{"formula": "orthorhombic Ga4AlInN6 (gallium aluminum indium nitride)", "sg": "Cmmm, no. 65", "case": "uniaxial strain ∥ [001]: -1.6%", "xc": "HISS", "volume [Å³/atom]": 10}
{"formula": "CoPtNiSi3", "sg": "Pmm2", "xc": "r2SCAN", "volume [Å³/atom]": 13}
{"formula": "Al4Se4BrClI2", "sg": "P1", "xc": "HSE06+D3", "volume [Å³/atom]": 32}
{"formula": "orthorhombic Mo2W2PdPt7 intermetallic", "sg": "Pmm2, no. 25", "xc": "PET-OMat-S (machine-learned potential)", "volume [Å³/atom]": 15}
{"formula": "Ag2B", "sg": "P63/mmc", "xc": "LDA", "volume [Å³/atom]": 13}
{"formula": "hexagonal Nb2NiAl3 intermetallic", "sg": "P63/mmc, no. 194", "case": "ε_biax = +1.2% in the (10-10) plane", "xc": "MACE-MPA-0 (machine-learned potential)", "volume [Å³/atom]": 15}
{"formula": "tetragonal Mo4VN4 (molybdenum vanadium nitride)", "sg": "I4/m, no. 87", "xc": "PET-OMat-S (machine-learned potential)", "volume [Å³/atom]": 10}
{"formula": "tetragonal Sr2Ti2O5 (strontium titanium oxide)", "sg": "P4/mmm, no. 123", "xc": "vdW-DF3-opt2", "volume [Å³/atom]": 13}
{"formula": "orthorhombic VWIr10 intermetallic", "sg": "Imm2, no. 44", "xc": "PBEsol", "volume [Å³/atom]": 14}
{"formula": "orthorhombic HgO", "xc": "rev-vdW-DF2", "remark": "doubtful", "volume [Å³/atom]": 17, "experimental value": "volume 16.07 Å³/atom (diffraction)"}
{"formula": "D019 Fe3Ga", "sg": "P63/mmc, no. 194", "case": "ε_biax = -1% in the (0001) plane", "xc": "CHGNet 0.3.0 (machine-learned potential)", "volume [Å³/atom]": 12, "experimental value": "unstrained Fe3Ga (Pm-3m): volume 12.45 Å³/atom (diffraction)"}
{"formula": "eta-AuSn4", "sg": "Ccce", "case": "+1% uniaxial strain along [010]", "xc": "r2SCAN", "volume [Å³/atom]": 26, "experimental value": "unstrained AuSn4 (Aea2): volume 24.84 Å³/atom (diffraction)"}
{"formula": "NbCrW4CN5", "sg": "Pm", "xc": "HSEsol", "volume [Å³/atom]": 10}
{"formula": "orthorhombic SrZrO3", "sg": "Pnma, no. 62", "case": "uniaxial strain ∥ [100]: -1.2%", "xc": "HSE06", "volume [Å³/atom]": 14, "experimental value": "unstrained SrZrO3 (Pnma): volume 13.79 Å³/atom (diffraction)"}
{"formula": "Zn5HgSSe5", "sg": "R3", "xc": "Stillinger-Weber (force field)", "volume [Å³/atom]": 23}
{"formula": "cubic ordered Mg0.75Zn0.25S", "sg": "P-43m, no. 215", "xc": "vdW-DF", "volume [Å³/atom]": 23}
{"formula": "tetragonal SrSb4O6Br2", "sg": "I4/mmm, no. 139", "xc": "r2SCAN+D3(BJ)", "volume [Å³/atom]": 18}
{"formula": "β-GaN", "case": "uniaxial strain ∥ [110]: +0.8%", "xc": "r2SCAN", "volume [Å³/atom]": 11, "experimental value": "unstrained GaN (P63mc): volume 11.52 Å³/atom (diffraction)"}
{"formula": "TiTaCu5Pt", "sg": "Pmm2", "xc": "PBEsol", "volume [Å³/atom]": 13}
{"formula": "La2Pt8P", "sg": "Amm2", "case": "+2.4% uniaxial strain along [100]", "xc": "PBEsol", "volume [Å³/atom]": 18}
{"formula": "tetragonal V4Zr intermetallic", "sg": "I4/m, no. 87", "xc": "SG4", "volume [Å³/atom]": 15}
{"formula": "hexagonal MoTe2 (molybdenum telluride)", "sg": "P-6m2, no. 187", "case": "external pressure of 2 GPa", "xc": "r2SCAN+rVV10", "volume [Å³/atom]": 25, "experimental value": "MoTe2 (P63/mmc) at ambient pressure: volume 24.96 Å³/atom (diffraction)"}
{"formula": "WNi7", "sg": "I4/mmm", "xc": "r2SCAN", "volume [Å³/atom]": 11}
{"formula": "orthorhombic Au7Cu intermetallic", "sg": "Fmmm, no. 69", "xc": "HSE12s", "volume [Å³/atom]": 17}